According to r2SCAN, In7Ga24VN32 (space group P-43m) has a calculated VBM–CBM gap of 0.0 eV.
At the r2SCAN level, Al3C4Y5 (space group C2/m) shows a G of 55 GPa and an E-modulus of 137 GPa.
According to r2SCAN, a neutral lanthanum-site vacancy (V_La) in InLaPd (space group P-62m) has a net moment change per monovacancy (ΔM_vac) of 0.00 μ_B.
According to r2SCAN, the (110) clinopyroxene NaO6Si2Ti surface has a r2SCAN energy change on adsorption of CH4 without dissociation of -0.15 eV.
According to r2SCAN, the (101) surface of BaS3 (space group P-421m) (remark: about 1.3 eV more on a face of like energy) has a semilocal IP of 4.65 eV and an EA (semi-local DFT) of 2.88 eV.
According to r²SCAN+rVV10, the (010) AlCsTe3 surface (space group P21/c) has a surface energy per unit area of 0.2 J/m2.
At the r2SCAN level, a single rhodium impurity atom in C8RhSc15 (space group P3m1) (remark: with the Rh on C) shows an impurity solution enthalpy of -1.18 eV, an E_sol(dopant) at the solubility limit of 1.03 eV, a dopant relaxation volume of 6.3 Å^3 and a dopant–vacancy binding energy of -0.91 eV.
According to r²SCAN+rVV10, Ca6OSi2 (space group P21/c) has a volumetric mass density of 2.35 g/cm³, a ΔE vs. competing phases of 68 meV atom⁻¹ and a cohesive energy of the solid of 3.91 eV atom⁻¹.
At the r2SCAN level, Sc6Rh2Al (space group Immm) shows an atomic volume of 21 Å³ per atom.
At the DD-r²SCANH with spin-orbit coupling level, KO6TaW (space group R3m) shows a calculated VBM–CBM gap of 3.7 eV.
According to an optimally tuned hybrid with spin-orbit coupling, BeGeN2 (space group Pmc21) has a calculated VBM–CBM gap of 5.3 eV. Experiment gives BeGeN2 (Pmc21) a band gap of 4.9 eV (powder, diffuse reflectance).
According to r2SCAN, AsCr7Mg16N24 (space group Pm) has an atomic volume of 12 Å³ per atom.
At the r2SCAN level, C4FNb3Ta2 (space group C2/m) (spin-unpolarized) shows a volumetric mass density of 9.98 g/cm³, a cohesive energy of the solid of 7.49 eV atom⁻¹ and a D(E_F) of 0.358 per eV per atom.
According to r2SCAN, Th2Ni7 (space group R-3m) has an incompressibility of 158 GPa.
At the r²SCAN, against HSE06's band edges level, an interstitial copper atom (Cu_i) in corundum-type Mg4O9Ta2 (space group P-3c1) shows a donor ionization energy ΔE_D from the conduction band edge of 1.00 eV and a trap depth of the deepest defect level, relative to the nearest band edge of 2.68 eV.
At the r2SCAN level, O8SnTe3 (space group Ia-3) shows a G of 38 GPa and an E-modulus of 83 GPa.
At the r²SCANh level, As4Cd7CrP12Si8 (space group P1) shows an atomic volume of 22 Å³ per atom.
According to r²SCAN+U, Ca3Co16GaO32 (space group P1) has a net magnetization of 0.0 μB per atom.
At the r2SCAN level, the (10-12) Co3Mg2Si surface (space group P63/mmc) shows a work function Φ of 3.7 eV.
According to r2SCAN, the (011) Nb2O12Pb4TiZn surface (space group Pm) (remark: may be polar) has a surface energy per unit area of 1.0 J/m2.
At the the study of adsorption in HSE06 (starting from r²SCAN+rVV10's structures) level, the (010) arsenopyrite-type RuSSb surface shows a CO adsorption energy (HSE06) of -1.93 eV.
According to r2SCAN, N4Sc3Ta (space group Pm-3m) has an incompressibility of 253 GPa.
According to r²SCAN+rVV10, a neutral tellurium-site vacancy (V_Te) in magnesium indium telluride (space group I-4) has a net moment change per monovacancy (ΔM_vac) of 0.00 μ_B.
At the r2SCAN level, In3Ir2Sc3 (space group P-62m) shows an incompressibility of 110 GPa.